Simulation summary

At the GGA-PBE level, hexagonal WC (P-6m2) shows a volume of 10.6 Å^3/atom. Measurements on WC (P-6m2) find a volume of 10.38 Å³/atom (diffraction).
According to DFT-LDA, CuAu-I ordered In₀.₅Ga₀.₅As (P4̄m2) has a volume of 24.6 Å^3/atom.
At the vdW-DF2 level, ordered Zn₀.₅Cd₀.₅Se (P4̄m2) shows a volume of 28.9 Å^3/atom.
According to DFT-LDA, NiSi2 (Fm-3m) (at 4 GPa) has a volume of 12.5 Å^3/atom. In the lab, NiSi2 (Fm-3m) at ambient pressure shows a volume of 13.17 Å³/atom (diffraction).
According to GGA-PBEsol, C11b TaNi₂ (+2% uniaxial strain along [110]) has a volume of 12.9 Å^3/atom. Experiment gives unstrained TaNi2 (I4/mmm) a volume of 13.11 Å³/atom (diffraction).
According to DFT-LDA, LaZn (Pm-3m) has a volume of 24.2 Å^3/atom. As measured, LaZn (Pm-3m) has a volume of 26.37 Å³/atom (diffraction).
At the PET-OMAD-S (machine-learned potential) level, CsCl-type RbI (Pm3̄m) shows a volume of 41.2 Å^3/atom. Experimentally, RbI (Fm-3m) has a volume of 49.47 Å³/atom (diffraction).
According to r²SCAN, zinc-blende InP (F-43m) (at 4 GPa) has a volume of 24.4 Å^3/atom. In the lab, InP (F-43m) at ambient pressure shows a volume of 25.41 Å³/atom (diffraction).
According to GGA-PBEsol, 6H-SiC (P63mc) (started as P63mc (form 2)) has a volume of 10.3 Å^3/atom. In the lab, SiC (P63mc) shows a volume of 10.36 Å³/atom (6-layer polytype, diffraction).
At the PET-OMAD-S (machine-learned potential) level, A15 V₃Ge shows a volume of 13.0 Å^3/atom. When it is measured, the volume is 13.55 Å³/atom (diffraction).
At the GGA-PBE level, face-centered cubic Au (+2% biaxial strain in the (001) plane) shows a volume of 18.2 Å^3/atom. In experiments on unstrained Au (Fm-3m), the volume is 16.96 Å³/atom (diffraction).
According to PET-OMat-S (machine-learned potential), wurtzite InN (P63mc) (-1% uniaxial strain along [0001]) has a volume of 16.0 Å^3/atom. Measurements on unstrained InN (P63mc) find a volume of 15.39 Å³/atom (diffraction).